DFT results

According to r2SCAN meta-GGA, orthorhombic SrCaCuGeSi₂ [Fmmm] has a single-crystal elastic constant C11 of 178 GPa, a single-crystal elastic constant C12 of 21.7 GPa, a single-crystal elastic constant C13 of 39.1 GPa, a single-crystal elastic constant C22 of 107 GPa, a single-crystal elastic constant C23 of 18.0 GPa and a single-crystal elastic constant C33 of 181 GPa.
According to r²SCAN + spin-orbit coupling, orthorhombic Ba₅In₄Te₄S₇ [Imm2] has an E_g (r2SCAN+SOC) of 1.61 eV. As measured, it has a band gap of 2.13 eV (optical absorption edge).
At the r2SCAN meta-GGA level, tetragonal CaCr₂As₂ [I4/mmm] shows a compression modulus of 62 GPa.
According to r2SCAN meta-GGA, rhombohedral SrCu₂In [R3̄m] has an occupation n_3d per Cu atom of 9.8, a Cu 3d-band center vs. E_F (occupied states) of -3.06 eV, an occupation n_5s per In atom of 1.4, an In 5s-band center vs. E_F (occupied states) of -6.04 eV, an occupation n_5p per In atom of 3.2 and an In 5p-band center vs. E_F (occupied states) of -2.28 eV.
According to r2SCAN meta-GGA, rhombohedral RbBO₂ [R3̄c] has an effective mass of electrons of 0.54 m0.
At the r²SCAN+rVV10 level, triclinic Ti₃Te₅ [P1̄] shows a single-crystal elastic constant C24 of 10.4 GPa, a single-crystal elastic constant C25 of -5.2 GPa, a single-crystal elastic constant C26 of -2.5 GPa, a single-crystal elastic constant C34 of 0.5 GPa, a single-crystal elastic constant C35 of 8.7 GPa and a single-crystal elastic constant C36 of -0.9 GPa.
At the r²SCAN+U level, Magnéli phase Ti6O11 [P-1] shows a bulk/shear modulus ratio of 2.12, a longitudinal sound velocity of 8.73 km/s, a transverse acoustic velocity of 4.70 km/s, an average speed of sound of 5.24 km/s, a Debye temp. of 710 K and a κ_ph,min of 2.1 W/m-K.
At the r2SCAN meta-GGA level, Fe2Al [C2/m] shows a ρλ product along the least favorable axis of 14.0 ×10⁻¹⁶ Ω m² and a current spin polarization of 72 %.